Computed values

HSE06 hybrid DFT gives Ba2LiO2F [R-3m] an atomic volume of 21.5 Å³ per atom.
When Li (Im-3m) is measured, the volume is 21.63 Å³/atom (293 K, diffraction). MACE-MPA-0 (machine-learned potential) gives bcc Li an atomic volume of 20.2 Å³ per atom.
rigid-ion Morse (force field) gives hexagonal ZnTiO3 (+1% uniaxial strain along [0001]) an atomic volume of 10.4 Å³ per atom.
In the lab, SrCl2 (Fm-3m) shows a volume of 28.30 Å³/atom (diffraction). vdW-DF3-opt1 predicts that SrCl2 [P63/mmc, No. 194] has an atomic volume of 23.9 Å³ per atom.
MACE-MPA-0 (machine-learned potential) gives Mo3Hf2Ta3C8 [P2/m, No. 10] an atomic volume of 11.2 Å³ per atom.
r2SCAN meta-GGA predicts that Rh3Zn2As [P-3m1] has an atomic volume of 13.6 Å³ per atom.
DFT (PBEsol) predicts that Nb2Ti3Cu4 [P-3m1] has an atomic volume of 14.6 Å³ per atom.
DFT (PBEsol) predicts that Sc3HfCo4 [Pmmm, No. 47] (+0.75% biaxial strain in the (001) plane) has an atomic volume of 14.8 Å³ per atom.
r2SCAN meta-GGA predicts that SnB2ZrO6 [R-3, No. 148] has an atomic volume of 12.2 Å³ per atom.
SCAN predicts that CuAuAgIn [I-4m2, No. 119] (at 6 GPa) has an atomic volume of 15.9 Å³ per atom.
rev-vdW-DF2 predicts that WSeS [Imm2, No. 44] has an atomic volume of 19.3 Å³ per atom.
Experiment gives GeO2 (P42/mnm) a volume of 9.23 Å³/atom (diffraction). r²SCAN+rVV10 predicts that GeO2 [C2/m, No. 12] has an atomic volume of 21.1 Å³ per atom.
DFT (PBEsol) predicts that Ce2CuAuO2S2 [P21/m, No. 11] has an atomic volume of 16.1 Å³ per atom.
DFT (PBEsol) gives ordered CaI1.5Br0.5 [P-3m1, No. 164] an atomic volume of 33.6 Å³ per atom.
r²SCAN-L gives ordered Si0.75Sn0.25 [Fm-3m, No. 225] an atomic volume of 18.4 Å³ per atom.
PET-OMAD-S (machine-learned potential) predicts that Al5Sb4As [R-3m] has an atomic volume of 21.9 Å³ per atom.
DFT (PBEsol) predicts that NiAl3 [Pmmm, No. 47] (-0.8% biaxial strain in the (001) plane) has an atomic volume of 13.8 Å³ per atom.
DFT (PBEsol) predicts that La2CuSi2 [C2/m, No. 12] has an atomic volume of 21.9 Å³ per atom.
SevenNet-l3i5 (machine-learned potential) gives NaLi2Ba3SbBi2 [Imm2] an atomic volume of 35.0 Å³ per atom.
In the lab, C5H5BrNO4Re (P-1) at ambient pressure shows a volume of 12.58 Å³/atom (293 K, diffraction). HSE06+D3(BJ) gives C5H5BrNO4Re [P-1] (at 2 GPa) an atomic volume of 11.1 Å³ per atom.
PET-OMat-S (machine-learned potential) predicts that Nb4V4Ru4Al3Ga [P-43m, No. 215] has an atomic volume of 15.3 Å³ per atom.
MACE-MPA-0 (machine-learned potential) predicts that Ir2ZnAl [P4/mmm, No. 123] has an atomic volume of 13.8 Å³ per atom.
r2SCAN meta-GGA predicts that In3Ga3AsSb5 [Pmm2, No. 25] has an atomic volume of 25.0 Å³ per atom.
r2SCAN meta-GGA predicts that Ag4Si3 [I4mm] has an atomic volume of 16.4 Å³ per atom.